DFT results

r2SCAN+rVV10, harmonic gives hexagonal Ba3Te2O9 [P63/mmc, No. 194] (element: O) an RMS displacement of O along one axis at 298 K (r2SCAN) of 0.095 Å.
ensemble Monte Carlo (on r2SCAN's valleys corrected by HSE06, with an input set by hand) predicts that monoclinic rhodium diarsenide (RhAs2) [P21/c, No. 14] (bands: hse06, direction: fastest, kelvin: 300, field: 100, length: 50, screening: 0.001) (remark: with an input chosen by hand) has an electron drift velocity vd at E = 100 kV/cm of 0.17 10⁷ cm/s, an average carrier energy for electrons under a 100 kV/cm applied field of 0.060 eV, a mean electron velocity over the first 50 nm of travel (E = 100 kV/cm) of 0.16 10⁷ cm/s and a μe along the field (Monte Carlo) of 31 cm2/V·s.
r2SCAN+D4 gives trigonal SiAs4Se4 [P-3m1, No. 164] a shear modulus of 25 GPa and a Young's modulus of 60 GPa.
DFT (r2SCAN) predicts that hexagonal AuPb (21-31) [P63/mmc, No. 194] has a specific surface energy of 0.59 J m-2.
Boltzmann equation in the hybrid HSE06+D3 gives rhombohedral Sn2Te3 [R-3m, No. 166] (remark: relaxed again to a c axis 7% shorter than its try's) a coherence (tunnelling) conductivity normalised to total κL at 300 K (HSE06 + BTE) of 4.98 % and an avg. phonon linewidth/frequency (300 K, BTE, HSE06) of 1.80 %.
DFT (r2SCAN) gives Er3Cu2Ga3 [Cmcm] an intrinsic coherence length ξ0 from r²SCAN of 1701 nm, a London magnetic penetration depth of the defect-free crystal from r2SCAN of 71 nm, an electron–phonon coupling constant times mean square phonon energy in r2SCAN of 77 meV² and a logarithmic average phonon frequency ω_log in r2SCAN of 11.6 meV.
Boltzmann equation in r2SCAN gives Mg3CdS4 [Pmn21] (temperature: 300, grain: 20) a Tr(κL)/3 at 300 K from DFT (r2SCAN) and the Boltzmann transport equation of 8.78 W m⁻¹ K⁻¹, a lowest directional κL at 300 K (r2SCAN, phonon BTE) of 7.76 W m⁻¹ K⁻¹, a max-to-min anisotropy ratio of the phonon thermal conductivity at 300 K from r²SCAN BTE calculations of 1.22, a r2SCAN Boltzmann-equation mean phonon linewidth relative to frequency at 300 K of 1.03 %, a r2SCAN BTE coherent share of κ_lat at 300 K of 2.20 % and a r2SCAN orientationally averaged lattice thermal conductivity κ_lat for 20 nm grains at 300 K of 2.53 W m⁻¹ K⁻¹.
DFT (PBEsol) predicts that CaZnF4 [I41/a] has a ΔEf of -3.12 eV/atom.
r2SCAN with the coupling to phonons predicts that monoclinic Sr3Mg7Ga4 [C2/m, No. 12] has a linear specific heat coefficient at the r2SCAN level of 21.30 mJ/(mol K²).
HSE06 with spin-orbit coupling where it matters, at 300 K gives rhombohedral CdGaSbTe [R3m, No. 160] (carriers: electrons) an electron density-of-states effective mass (HSE06) of 0.04 mₑ.
hybrid DFT (HSE06) predicts that tetragonal Cu2MgGeTe4 [I-42m, No. 121] has a calculated electronic band gap of 0.88 eV.
hybrid DFT (HSE06) gives Li2Fe3F8 [C2/m] (remark: the magnetic order is undecided) a magnetic moment of 0.92 μB per atom.
DD-r2SCANH with spin-orbit coupling gives tetragonal KLiHgTe2 [I-4m2, No. 119] a calculated electronic band gap of 1.46 eV.
perturbation theory (r2SCAN) predicts that monoclinic ordered CuIn0.5Al0.5SeS [C2, No. 5] has an electronic contribution to the dielectric constant as entered in AMSET of 7.7.
DFT (r2SCAN) gives CaCrTeO6 [P-31c] a bulk modulus of 113 GPa.
ensemble Monte Carlo (on r2SCAN's valleys corrected by HSE06, with an input set by hand) predicts that AgZnGaTe3 [C2221] (bands: hse06, direction: fastest, kelvin: 300, field: 20, length: 50, height: 0.75) (remark: with an input chosen by hand) has a maximum electron drift velocity of 1.42 10⁷ cm/s, an electric field to reach 90% of the maximum electron drift velocity of 7.2 kV/cm, an electric field at peak electron drift velocity of 9.7 kV/cm, a percentage fall in electron velocity from its maximum on doubling the field of 36 %, an electron drift velocity vd at E = 20 kV/cm of 0.89 10⁷ cm/s and an average carrier energy for electrons under a 20 kV/cm applied field of 0.530 eV.
derived from AMSET without the carriers' screening of phonons (r2SCAN's bands fitted to HSE06's, with spin-orbit coupling), and from the phonons' Boltzmann equation (r2SCAN) predicts that tetragonal ordered ZnSe0.5S0.5 [P-4m2, No. 115] has a dimensionless figure of merit at 600 K, optimized over hole concentration, with the phonon thermal conductivity scaled from 300 K of 0.075.
DFT (r2SCAN) predicts that the (01-12) surface of BaSn(BO3)2 [R-3] has a specific surface energy of 0.84 J m-2.
DFT (PBEsol) predicts that monoclinic AuAl [P21/m, No. 11] has a shear modulus of 40 GPa and a Young's modulus of 108 GPa.
r2SCAN, with independent particles gives tetragonal UNi2Si2 [I4/mmm, No. 139] an optical constant k of the film at 365 nm of 1.71 and a real part of the film's complex refractive index at 365 nm of 2.76.
an optimally tuned hybrid with spin-orbit coupling gives half-Heusler LiZnAs [F-43m] a calculated electronic band gap of 1.67 eV. Measurements on it find a band gap of 1.51 eV (300 K, optical absorption edge).
Boltzmann equation in r2SCAN, with Zn's mass set to 112.4 gives Zn2GeSe4 [I-42m] (temperature: 300, mass of: Zn, mass: 112.4) a κl,avg (300 K, BTE, r2SCAN, mass of one element modified) of 5.97 W m⁻¹ K⁻¹, a lattice thermal conductivity along the most conductive direction at 300 K (BTE, r2SCAN, atomic mass of one element changed) of 7.53 W m⁻¹ K⁻¹, a lowest directional κL at 300 K (r2SCAN, phonon BTE, mass of one element altered) of 5.19 W m⁻¹ K⁻¹, a lattice thermal conductivity anisotropy κ_max/κ_min at 300 K with one element's mass changed (BTE, r2SCAN) of 1.45, an isotopically pure average lattice thermal conductivity at 300 K (r2SCAN, BTE, one element's mass changed) of 6.17 W m⁻¹ K⁻¹ and a mean phonon Γ/ω at 300 K (r2SCAN BTE, atomic mass of one species altered) of 1.20 %.
DFT (r2SCAN) gives cubic Sc2PtGe [Fm-3m, No. 225] an average volume per atom of 18.4 A^3/atom.
DFT (r2SCAN) predicts that monoclinic Zr5O2 (22-1) [C2/c, No. 15] has a work function Φ of 3.61 eV.